Simulation summary

Crystal	Symmetry	System	lab value	Functional	Remark	Result
ordered In$_{0.6}$Ga$_{0.4}$Sb	#160	(0001) plane strained biaxially by +0.75%	-	MACE-MPA-0 (machine-learned potential)	-	strain energy per atom 1.063 meV atom⁻¹; average in-plane stress (σ$_{xx}$ + σ$_{yy}$)/2 (tensile > 0) 0.670 GPa
ordered MoTe$_{1.5}$S$_{0.5}$	-	2D form	-	HSE	doubtful	VBM depth below vacuum 5.56 eV
ordered Cd$_{0.25}$Zn$_{0.75}$O	#38	fixed MgZn$_{3}$O$_{4}$ cell	Cd0.25Zn0.75O (alloy, P63mc): band gap = 2.46 eV (film, near-band-edge luminescence)	HSE06@PBE	-	calculated smallest valence-to-conduction band gap at the same k-point 1.985 eV
cubic sodium molybdate	-	-	optical gap = 4.57 eV (absorption edge from [F(R)hv]^2 plot, UV-Vis diffuse reflectance)	GLLB-SC	-	calculated bandgap energy 6.70 eV
rutile cobalt(II) fluoride	-	-	volume = 11.69 Å³/atom (diffraction)	PBEsol+U	-	V/N 11.6 A^3/atom
Pt$_{3}$Cd$_{3}$Ga$_{2}$	#25	fixed Pt$_{3}$Zn$_{3}$Ga$_{2}$ cell	-	GGA-PBE	-	calculated bandgap energy 0.00 eV
ordered In$_{0.5}$Al$_{0.5}$P$_{0.5}$Sb$_{0.5}$	#25	-	-	r²SCAN	-	V/N 27.3 A^3/atom
BiSbBr$_{6}$	-	2D form	-	GGA-PBEsol	-	formation energy from the elements -0.83 eV atom⁻¹
Ba$_{2}$BiSbS$_{6}$	#12	+4.5% strain along [100], no Poisson relaxation	-	GGA-PBE	-	average nearest-neighbour interatomic distance 2.724 Å; distance from bismuth to the closest atom in its first coordination shell 2.787 Å; maximum first-shell bond length around bismuth 2.883 Å
Pb$_{3}$ZrTi$_{2}$O$_{9}$	#25	(001) plane strained biaxially by +0.5%	-	GGA-PBEsol	doubtful	average electron effective mass 1.07 mₑ
IrPt$_{2}$NiSi$_{4}$	#6	-	-	GGA-PBE	-	D(E) averaged from about 0.2 eV below to about 0.2 eV above E$_{F}$ 0.246 states/eV per atom
bct tin	#139	uniaxially strained by -1.2% along [100]	unstrained Sn (I4/mmm): volume = 29.51 Å³/atom (diffraction)	SCAN	-	V/N 26.7 A^3/atom
NaLiMn3O6	C2	-	-	r2SCAN+rVV10	-	largest local spin magnetic moment μ$_{spin}$ 3.656 μ_B
SnGa7	R3	-	-	GGA-PBE	-	D(E) averaged from about 0.2 eV below to about 0.2 eV above E$_{F}$ 0.439 states/eV per atom
hieratite (potassium hexafluorosilicate)	-	(001) plane strained biaxially by +2%	unstrained K2SiF6 (Fm-3m): optical gap = 9.6 eV (powder, 7.3 K, exciton peak in synchrotron VUV luminescence excitation spectrum)	LDA	-	calculated bandgap energy 7.89 eV
Cd2AsCl	R3m	+1.6% biaxial strain in the (0001) plane	-	GGA-PBEsol	-	cell parameter a 4.473 Å; unit-cell edge length c 20.12 Å; mass density 4.790 g/cm³; average nearest-neighbour interatomic distance 2.608 Å; distance from arsenic to the closest atom in its first coordination shell 2.529 Å; maximum first-shell bond length around arsenic 2.589 Å
BaPbZr$_{2}$O$_{6}$	#25	(001) plane strained biaxially by +3%	-	vdW-DF	-	calculated smallest valence-to-conduction band gap at the same k-point 3.115 eV
ordered Ga$_{0.5}$Al$_{0.5}$As	#156	-	-	HSE06@PBE	-	calculated smallest valence-to-conduction band gap at the same k-point 1.754 eV
Li3Ni3MnO8	C2/m	-	-	r²SCAN	-	magnetization M 0.40 μB/atom
cupric oxide	#131	+1.5% (001) biaxial strain, out-of-plane dimension fixed	-	PET-OMat-S (machine-learned potential)	-	lowest zone-centre optic mode frequency (negative when imaginary) 166.7 cm-1
Ga$_{3}$P$_{2}$Sb	#156	(0001) plane strained biaxially by -3%	-	PBEsol+D3	-	D(E) averaged from about 0.2 eV below to about 0.2 eV above E$_{F}$ 0.089 states/eV per atom
NaAg$_{2}$MnF$_{6}$	#14	-	-	PBE+U	-	cell parameter a 5.795 Å; unit-cell parameter b 5.998 Å; unit-cell edge length c 9.937 Å; angle β between the conventional lattice vectors a and c 124.5 deg
ordered LiIn$_{0.5}$Ga$_{0.5}$O$_{2}$	#12	-	-	r²SCAN	-	mass density 5.490 g/cm³; average nearest-neighbour interatomic distance 2.041 Å; cell parameter a 9.899 Å; unit-cell parameter b 3.021 Å; unit-cell edge length c 5.364 Å; angle β between the conventional lattice vectors a and c 98.30 deg
Sr$_{2}$AlTaSe$_{6}$	#12	-	-	GGA-PBEsol	-	mass density 5.812 g/cm³; average nearest-neighbour interatomic distance 2.631 Å; cell parameter a 12.06 Å; unit-cell parameter b 6.980 Å; unit-cell edge length c 7.169 Å; angle β between the conventional lattice vectors a and c 125.8 deg